Simulation summary

HSE06 predicts that CdMgO$_{4}$SnZn [Pmmm, no. 47] has a calculated energy gap of 0.00 eV.
HSE06 predicts that a (010)-oriented film of Si$_{2}$TaTi (thickness ≈ 10 Å, indices referred to the ordered cell, Nb substituted for the outermost Ta) has a calculated energy gap of 0.00 eV.
PBE predicts that a (111) slab of antifluorite potassium hexabromoplatinate (slab thickness = 5.8 Å) has a calculated energy gap of 1.58 eV.
As measured, GaAs (F-43m) has a band gap of 1.5 eV (0 K). revPBE+D3 predicts that GaAs (gallium(III) arsenide) has a calculated energy gap of 0.32 eV.
HSE06@PBE predicts that MgGa$_{2}$O$_{4}$ (magnesium gallate) [R3m, no. 160] has a calculated energy gap of 4.25 eV.
PBE0@PBE predicts that ordered InGa0.5Al0.5S3 [R3] has a calculated energy gap of 2.46 eV.
PBEsol predicts that a (100) slab of FeMoSi$_{2}$ [P2$_{1}$, no. 4] (slab thickness = 13.9 Å) has a calculated energy gap of 0.00 eV.
PBEsol+D3(BJ) gives a two-dimensional (2D) nanosheet of ordered InSe$_{0.5}$S$_{0.5}$ [P-3m1, no. 164] (2L) a calculated energy gap of 1.19 eV.
HSE06 gives AgBiSSe [P2/m, no. 10] a calculated energy gap of 0.74 eV.
PBE predicts that a (001)-oriented film of MoNi (~11 Å slab cut parallel to {001} of the tetragonal parent structure, with Mn occupying the outermost Mo sites) has a calculated energy gap of 0.00 eV.
Measurements on bulk CsI (Pm-3m) find a band gap of 6.4 eV (host lattice of activated phosphor). HSE06 predicts that the (110) surface of CsCl-type CsI [Pm-3m] (15.9 Å film) has a calculated energy gap of 4.43 eV.
As measured, bulk InP (sphalerite, F-43m) has a band gap of 1.35 eV (at Γ). HSE06@PBE gives the (110) surface of zinc-blende InP [F-43m] (4.2 Å film) a calculated energy gap of 2.46 eV.
HSE06@PBE gives a two-dimensional (2D) nanosheet of PtS$_{3}$Se$_{3}$Sn$_{2}$ [Cm, no. 8] (2L) a calculated energy gap of 1.64 eV.
HSE06@PBE predicts that a (010) slab of Al$_{3}$As$_{2}$P [Cc, no. 9] (slab thickness = 11.9 Å) has a calculated energy gap of 1.68 eV.
PBEsol gives the (110) surface of HfSnS4 [Imma] (5.1 Å film) a calculated energy gap of 1.10 eV.
HSE06@PBE predicts that ordered Sn$_{0.5}$Si$_{0.5}$O$_{2}$ [Fmmm, no. 69] has a calculated energy gap of 4.27 eV.
HSE06 gives a (100) slab of NiRuSi$_{2}$ [P2$_{1}$, no. 4] (slab thickness = 13.7 Å) a calculated energy gap of 0.00 eV.
RPBE predicts that a (110) slab of HgSr [Pm-3m, no. 221] (slab thickness = 11.4 Å) has a calculated energy gap of 0.00 eV.
In the lab, bulk Sr2CuO3 (single-chain cuprate, Immm) shows a band gap of 1.5 eV. PBEsol+D3(BJ) gives a (001) slab of Sr$_{2}$CuO$_{3}$ (distrontium cuprate) [Immm, no. 71] (slab thickness = 12.5 Å) a calculated energy gap of 0.00 eV.
r2SCAN gives Hg$_{2}$Te$_{3}$Zn [Imm2, no. 44] (remark: doubtful: the gap is so narrow that the bands may be crossed or inverted) a calculated energy gap of 0.12 eV.
r2SCAN predicts that Be$_{4}$CdS$_{3}$Se$_{2}$ [R3m, no. 160] has a calculated energy gap of 2.58 eV.
HSE06@PBE predicts that a (010) slab of Al$_{2}$GaLi$_{3}$O$_{6}$ [C2/m, no. 12] (slab thickness = 8.5 Å) has a calculated energy gap of 5.06 eV.
HSE06@PBE predicts that Li$_{2}$CN$_{2}$ (lithium carbodiimide) [I4/mmm, no. 139] has a calculated energy gap of 4.85 eV.
PBEsol predicts that the (110) surface of Ti2ZrCN2 [I4mm] (8.7 Å film) has a calculated energy gap of 0.00 eV.